DFT results

According to HSE06, with r²SCAN's spin-orbit correction, Cd₅TeSe₄ (space group I4̄) (light: lamp, lifetime: 1, gap: HSE06, bands: semilocal) has a computed absorber band gap in the cell of 1.29 eV. When CdSe0.8Te0.2 (alloy, P63mc) is measured, the band gap is 1.56 eV (film, optical absorption).

At the HSE06, with r²SCAN's spin-orbit correction level, Sb₈Se₉S₃ (space group P1̄) shows a computed absorber band gap in the cell of 1.42 eV.

At the HSE06, with r²SCAN's spin-orbit correction level, Hg₂BeTe₃ (space group Cmc2₁) shows a computed absorber band gap in the cell of 0.98 eV.

At the HSE06, with r²SCAN's spin-orbit correction level, Tl₂GeS₃ (space group P1̄) shows a computed absorber band gap in the cell of 2.13 eV. In the lab, it shows a band gap of 2.3 eV.

At the HSE06, with r²SCAN's spin-orbit correction level, GaAl₂As₃ (space group Cc) shows a computed absorber band gap in the cell of 1.98 eV.

At the HSE06, with r²SCAN's spin-orbit correction level, Tl₂ThTe₃ (space group C2/m) shows a computed absorber band gap in the cell of 1.56 eV.

According to HSE06, with r²SCAN's spin-orbit correction, Cs₂ZrSe₃ (space group Cmcm) has a computed absorber band gap in the cell of 2.12 eV.

According to HSE06, with r²SCAN's spin-orbit correction and a shift set by hand, Cs₂Pt₃Se₄ (space group Fmmm) (light: 520, lifetime: 1, gap: HSE06, bands: semilocal, shift: -0.17) (remark: with an input set by hand) has a computed absorber band gap in the cell of 2.07 eV.